First-principles data

- orthorhombic Pb3Te2Se in #44: HSE06 calculated band gap 1.0 eV
- tetragonal InCu2AgBa4O8 in #139: r2SCAN calculated band gap 0.6 eV
- Th2S3-type Ti2O3: r2SCAN energy of formation -3.2 eV per atom [experiment: Ti2O3 (β, R-3c): formation enthalpy -1520.9 kJ/mol (298 K)]
- Fe3TiO6 in R3: r2SCAN largest atomic moment 3.71 μB, magnetisation 0.46 T, lead of parallel spins over the best other order -143.8 meV per magnetic atom
- orthorhombic La3SiBi2 in #63: r2SCAN volume 34 Å³ per atom
- cubic Al4LaCa in #216: r2SCAN net moment 0.0 μB per atom
- trigonal Pb7NbSe2 in #156: r2SCAN volume 29 Å³ per atom
- monoclinic CdHg2O2 in #12: HSE06 calculated least direct gap 1.75 eV
- TiV2Ni4Pt3 in Cm: r2SCAN energy of formation -0.5 eV per atom
- tetragonal Mn2YB2 in #139: PBE volume 12 Å³ per atom
- orthorhombic TiNi2O4 in #65: a study of an altermagnet's splitting in HSE06 (with r2SCAN+U's k-mesh correction) (remark: from a coarse k-mesh) mean altermagnetic splitting in HSE06 0.068 eV
- orthorhombic NiAlO3H in #36: r2SCAN+U energy of formation -2.0 eV per atom
- tetragonal ErLiO2: PBE bulk modulus 107 GPa
- rhombohedral AgYS2 in #160: r2SCAN energy of formation -1.5 eV per atom
- KAuSe2 in Pmmm: r2SCAN net moment 0.0 μB per atom
- monoclinic V2LiO4 in #10: r2SCAN+U net moment 0.0 μB per atom
- cubic AlOsSi in #198, non-spin-polarized: PBE energy of formation 0.2 eV per atom
- MnWI5 in Cmme: r2SCAN+U+rVV10 density 5.18 g/cm³, energy above competing phases 55 meV/atom
- WCoB in Pnma: r2SCAN density 13.92 g/cm³, energy above competing phases -16 meV/atom, cohesive energy 6.67 eV/atom, states at Fermi level 0.20 per eV per atom [experiment: density 13.69 g/cm³]
- Sr2NiFeO6 in Fm-3m: r2SCAN volume 11 Å³ per atom
- antiperovskite SnLa3C: r2SCAN volume 28 Å³ per atom
- tetragonal YCaLiF6 in #88: HSE06 calculated least direct gap 9.80 eV
- triclinic Co3Na3Te2O12 in #2: r2SCAN+rVV10 (remark: the magnetic order is undecided) net moment 0.2 μB per atom
- tetragonal VGaO4 in #82: r2SCAN energy of formation -2.3 eV per atom
- TiWP2 in P-6m2: PBE density 8.19 g/cm³, cohesive energy 5.99 eV/atom, states at Fermi level 0.17 per eV per atom
- monoclinic TaCo2RbS4 in #8: r2SCAN+rVV10 largest altermagnetic splitting 0.24 eV, mean altermagnetic splitting 0.046 eV, lead of the best altermagnetic order over the best other 0.0 meV per magnetic atom
- Na3N in Pm-3m: r2SCAN net moment 0.0 μB per atom
- cubic AlAg2Lu in #225: r2SCAN bulk modulus 100 GPa
- Hf3N4 in Pnma: r2SCAN calculated band gap 0.3 eV [experiment: Hf3N4 (I-43d): band gap 2.05 eV (soft X-ray absorption and emission spectroscopy)]
- CdI2-type HfTe2: r2SCAN+D4 volume 31 Å³ per atom
- orthorhombic BeCaC in #62: r2SCAN energy of formation -0.2 eV per atom
- Cd(OH)2·H2O in Cm: r2SCAN+D4 calculated least direct gap 3.02 eV